Li4Ba3SrF12 in Im-3m
functional: DFT (PBEsol)
remark: without LO-TO splitting
highest-frequency Γ mode without LO–TO splitting: 458 cm-1

TlTaBr6 in C2/c
functional: r²SCAN+rVV10
remark: without LO-TO splitting
highest-frequency Γ mode without LO–TO splitting: 242 cm-1

triclinic CaCd(SeCN)$_{4}$ in P$\bar{1}$
functional: r2SCAN meta-GGA
remark: without LO-TO splitting
highest-frequency Γ mode without LO–TO splitting: 2161 cm-1

monoclinic P$_{2}$Te$_{4}$O$_{13}$ in P2$_{1}$/c
functional: r²SCAN+D4
remark: without LO-TO splitting
highest-frequency Γ mode without LO–TO splitting: 1185 cm-1

triclinic magnesium indium selenide (MgIn$_{2}$Se$_{4}$) in P$\bar{1}$
functional: r²SCAN+rVV10
remark: without LO-TO splitting
highest-frequency Γ mode without LO–TO splitting: 319 cm-1

monoclinic CsBiO$_{2}$ in C2/c
functional: r2SCAN meta-GGA
remark: without LO-TO splitting
highest-frequency Γ mode without LO–TO splitting: 567 cm-1

cadmium silicon phosphide chalcopyrite
functional: r²SCAN+rVV10
remark: without LO-TO splitting
highest-frequency Γ mode without LO–TO splitting: 483 cm-1

tetragonal BaLa$_{2}$BeO$_{5}$ in I4/mcm
functional: DFT (PBEsol)
remark: without LO-TO splitting
highest-frequency Γ mode without LO–TO splitting: 633 cm-1

orthorhombic ordered Na$_{0.5}$Li$_{0.5}$I in Pmn2$_{1}$
functional: r2SCAN meta-GGA
remark: without LO-TO splitting
highest-frequency Γ mode without LO–TO splitting: 277 cm-1

Na2NiP2 in Cmcm
functional: r²SCAN+rVV10
remark: without LO-TO splitting
highest-frequency Γ mode without LO–TO splitting: 497 cm-1

monoclinic Li$_{2}$ZrTe$_{3}$ in C2/m
functional: r2SCAN meta-GGA
remark: without LO-TO splitting
highest-frequency Γ mode without LO–TO splitting: 251 cm-1

Na4CdAs2 in R-3m
functional: r²SCAN+rVV10
remark: without LO-TO splitting
highest-frequency Γ mode without LO–TO splitting: 263 cm-1

orthorhombic potassium dichloroargentate (KAgCl$_{2}$) in Pmn2$_{1}$
functional: r2SCAN meta-GGA
remark: without LO-TO splitting
highest-frequency Γ mode without LO–TO splitting: 193 cm-1

rhombohedral calcium stannate (CaSnO$_{3}$) in R3c
functional: r2SCAN meta-GGA
remark: without LO-TO splitting
highest-frequency Γ mode without LO–TO splitting: 736 cm-1

LiF in P42/mnm
functional: r2SCAN meta-GGA
remark: without LO-TO splitting
highest-frequency Γ mode without LO–TO splitting: 618 cm-1
expt.: LiF (Fm-3m): highest zone-centre phonon 305.2 cm⁻¹

monoclinic BiSbS$_{3}$ in P2$_{1}$/m
functional: DFT (PBEsol)
remark: without LO-TO splitting
highest-frequency Γ mode without LO–TO splitting: 303 cm-1